Compound	Symmetry	System	Functional	Remark	Result	experiment
cubic RhRuZn2	Fm-3m	-	DFT-PBE	-	C12 159.4 GPa; C44 110.9 GPa; highest spin moment of any atom 0.568 Bohr magnetons; Poisson's ratio ν_H in the Hill approximation 0.344; longitudinal wave speed c_L in a polycrystal 5.059 km/s; transverse sound velocity v_t of the polycrystalline aggregate 2.468 km/s	-
cubic Mn	Im-3m	-	rev-vdW-DF2	-	C12 233.1 GPa; C44 132.3 GPa; highest spin moment of any atom 0.717 Bohr magnetons; Poisson's ratio ν_H in the Hill approximation 0.405	Mn (cubic): Poisson's ratio 0.24; Mn (α-Mn, I-43m): ordered moment 1.9 μB (for Mn, first of four inequivalent Mn sites)
cubic Co	Fm-3m	-	DFT-PBEsol	-	C12 191.4 GPa; C44 161.9 GPa; highest spin moment of any atom 1.613 Bohr magnetons; Poisson's ratio ν_H in the Hill approximation 0.293; longitudinal wave speed c_L in a polycrystal 6.409 km/s; transverse sound velocity v_t of the polycrystalline aggregate 3.470 km/s	C12 160 GPa (298 K), C44 92 GPa (298 K), Poisson's ratio 0.337 (β (fcc), 298 K); Co (P63/mmc): longitudinal speed of sound 5.73 km/s (polycrystal); Co (cubic close-packed (fcc), nanocrystalline, Fm-3m): ordered moment 1.8 μB (film, 21.6 nm, for Co, 300 K, SQUID magnetometry); Co (hcp, P63/mmc): transverse speed of sound 3037 m/s (polycrystal)
L21 MnNi2Sn	-	-	DFT-PBEsol	-	C12 156.2 GPa; C44 92.01 GPa; highest spin moment of any atom 3.411 Bohr magnetons; Poisson's ratio ν_H in the Hill approximation 0.386	-
cubic NiSiV	F-43m	-	DFT-PBEsol	-	C12 141.5 GPa; C44 92.70 GPa; highest spin moment of any atom 0.742 Bohr magnetons	-
rutile HfO2	-	-	DFT-PBE	doubtful	C12 179.1 GPa	-
Co3Au	Pm-3m	-	AM05	-	C12 163.5 GPa; C44 136.7 GPa; highest spin moment of any atom 1.638 Bohr magnetons; Poisson's ratio ν_H in the Hill approximation 0.296; longitudinal wave speed c_L in a polycrystal 5.022 km/s; transverse sound velocity v_t of the polycrystalline aggregate 2.703 km/s	-
CoPtAgAl	P4mm	-	DFT-PBE	-	C12 91.51 GPa; C13 141.4 GPa; C33 132.5 GPa; C44 75.74 GPa; highest spin moment of any atom 1.077 Bohr magnetons; unscreened plasma energy averaged over polarisation directions 4.704 eV	-
FeO	Fm-3m	-	DFT-PBEsol	-	C12 157.8 GPa; C44 33.76 GPa; highest spin moment of any atom 3.604 Bohr magnetons	C12 121 GPa (cubic, 298 K, Fe1-xO), C44 46 GPa (wüstite, single crystal), ordered moment 4.03 μB (for Fe, for the composition Fe₀.₉₉O, at 8 K, by neutron diffraction, on a powder)
fcc Ni	-	-	DFT (LDA)	-	C12 210.0 GPa; C44 161.7 GPa; highest spin moment of any atom 0.596 Bohr magnetons	C12 147.3 GPa (cubic, single crystal, 298 K), C44 125 GPa (single crystal, 300 K), ordered moment 0.62 μB (for Ni, neutron scattering)
α-Fe	-	-	DFT-PBEsol	-	C12 169.6 GPa; C44 131.6 GPa; highest spin moment of any atom 2.124 Bohr magnetons; Poisson's ratio ν_H in the Hill approximation 0.294; longitudinal wave speed c_L in a polycrystal 6.513 km/s; transverse sound velocity v_t of the polycrystalline aggregate 3.518 km/s	C12 141 GPa (α, bcc, single crystal, 298 K), C44 116 GPa (α (ferrite), single crystal), ordered moment 2.2 μB (for Fe, polarized neutron diffraction), Poisson's ratio 0.28 (welded), longitudinal speed of sound 5.85 km/s (293 K, isotropic solid), transverse speed of sound 3.23 km/s (293 K, isotropic solid)
cubic AlCoFeMn	F-43m	-	DFT-PBEsol	-	C12 195.8 GPa; C44 169.1 GPa; highest spin moment of any atom 2.277 Bohr magnetons; Poisson's ratio ν_H in the Hill approximation 0.323	-
L10 FePd	-	-	DFT-PBE	-	C12 66.97 GPa; C13 127.8 GPa; C33 252.5 GPa; C44 96.08 GPa; highest spin moment of any atom 2.963 Bohr magnetons	ordered moment 3.01 μB (for Fe, extrapolated from room temperature to 0 K, by neutron diffraction)
D03 Fe3Ga	Fm-3m	on the lattice of Fe3Al	DFT-PBE	-	C12 167.8 GPa; C44 133.6 GPa; highest spin moment of any atom 2.387 Bohr magnetons; Poisson's ratio ν_H in the Hill approximation 0.381	unstrained Fe3Ga (Fm-3m): ordered moment 2.5 μB (for Fe)
cubic HfNiSi	F-43m	-	DFT-PBE	doubtful	C12 97.24 GPa	-
L12 TiCo3	Pm-3m	-	DFT-PBEsol	-	C12 65.23 GPa; C44 135.2 GPa; highest spin moment of any atom 0.927 Bohr magnetons; Poisson's ratio ν_H in the Hill approximation 0.146; longitudinal wave speed c_L in a polycrystal 5.297 km/s; transverse sound velocity v_t of the polycrystalline aggregate 3.411 km/s	-